- O2 S1 V2 in I4<sub>1</sub>md, #109: DFT-PBEsol volume 14.1 Å³ per atom
- Ir1 Pt1 in C2/m, #12, external pressure of 8 GPa: DFT-PBE volume 14.7 Å³ per atom
- Ta1 Zn2 in Fd-3m, #227: DFT-PBEsol volume 14.4 Å³ per atom
- C1 Nb1 Si1 W1 in R3m, #160, (0001) plane strained biaxially by +3.6%: DFT-PBE volume 14.1 Å³ per atom
- Cl1 La1 O1 in P4/nmm, #129: DFT-PBE volume 20.0 Å³ per atom [lab value: volume 19.46 Å³/atom (diffraction)]
- SiGe in Cm, at 3 GPa: DFT-PBE volume 22.1 Å³ per atom
- CuS2 in Pnnm, +0.5% uniaxial strain along [100]: DFT-PBE volume 16.7 Å³ per atom [lab value: unstrained CuS2 (P21): volume 15.50 Å³/atom (293 K, diffraction)]
- Ba3 In2 O6 in I4/mmm, #139, +2.4% [001] uniaxial strain: DFT-PBEsol volume 17.3 Å³ per atom [lab value: unstrained Ba3 In2 O6 (I4/mmm): volume 17.33 Å³/atom (diffraction)]